When PbAlSbO6 (P-31c) is calculated with r²SCAN, the theoretical bandgap energy is 0.93 eV.
When CsRb3Cd2Pb2 (Pm) is calculated with HSE, the theoretical bandgap energy is 0.40 eV.
When BaB₂TeO₆ (R3̄, #148) is calculated with r²SCAN, the theoretical bandgap energy is 3.10 eV.
When LaFe₈Si₅ (I4/mcm, #140) is calculated with r²SCAN, the theoretical bandgap energy is 0.00 eV.
We ran r²SCAN on Ti₂Cr₄C₃As₃ (C2/c, #15) and found that its theoretical bandgap energy is 0.00 eV.
We ran HSE on Ag₂InAlO₄ (P3̄m1, #164) and found that its theoretical bandgap energy is 2.05 eV.
When Zn₂Mn₃O₈ (C2/m, #12) is calculated with HSE, the theoretical bandgap energy is 3.06 eV.
As measured, PbGa2S4 (Fddd) has a band gap of 2.85 eV (single crystal, 300 K, optical absorption). We ran HSE on PbGa₂S₄ (Fddd, #70) and found that its theoretical bandgap energy is 3.24 eV.
We ran r2SCAN+rVV10 on C₁₈H₆S₃ (P2₁, #4) and found that its theoretical bandgap energy is 2.66 eV.
When CoRhF6 (P-1) is calculated with GW (G0W0 from HSE06), the theoretical bandgap energy is 1.58 eV.
In experiments on LiZnP (F-43m), the band gap is 2.04 eV (optical measurement at room temperature). When half-Heusler LiZnP is calculated with HSE, the theoretical bandgap energy is 1.88 eV.
We ran r²SCAN on YNiAl (P-62m) and found that its theoretical bandgap energy is 0.00 eV.
When C₁₄H₈Br₂S₂ (C2/c, #15) is calculated with HSE, the theoretical bandgap energy is 3.74 eV.
When Sc3Rh4In (R-3m) is calculated with r²SCAN, the theoretical bandgap energy is 0.00 eV.
We ran r²SCAN on La₇Ir₅In₆Ge₃ (P6̄, #174) and found that its theoretical bandgap energy is 0.00 eV.
When HfV₂O₆ (Cm, #8) is calculated with HSE, the theoretical bandgap energy is 2.77 eV.
When La12Co5Al (C2/m) is calculated with r²SCAN, the theoretical bandgap energy is 0.00 eV.
We ran HSE on C₈H₉NO₂ (P2₁/c, #14) and found that its theoretical bandgap energy is 3.83 eV.
When La₄RuSb (P2₁/m, #11) is calculated with r²SCAN, the theoretical bandgap energy is 0.00 eV.
We ran r²SCAN on Sr3Pt3Zn2 (Cmcm) and found that its theoretical bandgap energy is 0.00 eV.
We ran HSE on Na4PdU3N8 (C2/m) and found that its theoretical bandgap energy is 2.04 eV.
When LiRaGaF₆ (P312, #149) is calculated with r²SCAN, the theoretical bandgap energy is 6.85 eV.
When LiBaScF₆ (P3̄1c, #163) is calculated with HSE, the theoretical bandgap energy is 9.45 eV.
We ran HSE on Ba₂GeSe₅ (P2₁/c, #14) and found that its theoretical bandgap energy is 2.08 eV.